Simulation summary

compound  symmetry  case  experiment  functional  remark  result
orthorhombic Ca2FeF6  Cmce  -  -  PBE+U  -  largest spin moment on one atom 3.790 μB
tetragonal ZrMn4P2  P4_2/mnm  -  -  GGA-PBE  -  largest spin moment on one atom 0.000 μB
cubic EuSrHfZrO6  F-43m  external pressure of 6 GPa  -  r2SCAN meta-GGA  -  largest spin moment on one atom 6.590 μB
cubic Cs2NaCrF6  Fm-3m  -  -  LAK  -  largest spin moment on one atom 2.843 μB
tetragonal Mn2AsCl  P4mm  under biaxial strain of +2.4% in the (001) plane  -  rev-vdW-DF2  -  largest spin moment on one atom 3.577 μB; energy relative to the unstrained cell 2.083 meV/atom; mean in-plane stress, positive in tension 0.881 GPa
rhombohedral Cs2SrCo2F8  R-3m  -  -  PBE+U  -  largest spin moment on one atom 2.740 μB
Mg8FeCoO10  Cm  -  -  PBE+U  -  largest spin moment on one atom 3.720 μB
tetragonal VWN2Se2  P4/mmm  under biaxial strain of -1.5% in the (001) plane  -  GGA-PBE  -  largest spin moment on one atom 0.791 μB
Ti4V4CN7  Amm2  -  -  GGA-PBEsol  doubtful  largest spin moment on one atom 0.569 μB
GeCrTe3  -  sheet, +1% biaxial strain in its plane  -  GGA-PBE  -  largest spin moment on one atom 2.866 μB; energy relative to the unstrained cell 1.500 meV/atom; mean in-plane stress, positive in tension 0.684 N/m
CuInF4  Cmmm  +1.8% shear strain between [010] and [100]  -  PBE+U  -  largest spin moment on one atom 0.132 μB
monoclinic TiHf2NbO8  P2  -  -  RPBE  -  largest spin moment on one atom 0.476 μB
orthorhombic SrCaTiMnO6  Pmmm  (001) biaxial strain, ε∥ = +1.5%, ε⊥ = 0  -  GGA-PBEsol  -  largest spin moment on one atom 2.323 μB; energy relative to the unstrained cell 6.604 meV/atom; mean in-plane stress, positive in tension 6.301 GPa
monoclinic Ti3VO8  C2/m  (100) biaxial strain, ε∥ = +1.5%, ε⊥ = 0  -  PW91+U  -  largest spin moment on one atom 0.983 μB
monoclinic Li4VCO6  C2  -  -  PBE0  -  largest spin moment on one atom 0.719 μB
rhombohedral Sr3VMn2O9  R-3m  -  -  PBE+U  -  largest spin moment on one atom 3.510 μB
orthorhombic PtCoTaAs3  Pmc2_1  -  -  GGA-PBE  -  largest spin moment on one atom 0.000 μB
tetragonal HfVO4  P-4m2  -  -  GGA-PBE  -  largest spin moment on one atom 1.044 μB
HfVSe2Te2  -  isolated sheet  -  HSE03  -  largest spin moment on one atom 1.849 μB
orthorhombic RbSrCrO3  Cmce  -  -  PBE+U  -  largest spin moment on one atom 2.810 μB
La3Mn4Pb4  I-42m  -  -  GGA-PBE  -  largest spin moment on one atom 2.680 μB
monoclinic Fe11CuO16  C2  -  -  PBE+U  -  largest spin moment on one atom 4.280 μB
hexagonal CsMnI3 (cesium manganese triiodide)  P6_3/mmc  -  ordered moment 3.7 μB (for Mn, at a low temperature, by neutron scattering)  r2SCAN meta-GGA  -  largest spin moment on one atom 4.460 μB
cubic spinel CuRh2O4  -  -  CuRh2O4 (tetragonally distorted spinel, I41/amd): ordered moment 0.56 μB (powder, for Cu, 4 K, neutron scattering)  GGA-PBE  -  largest spin moment on one atom 0.244 μB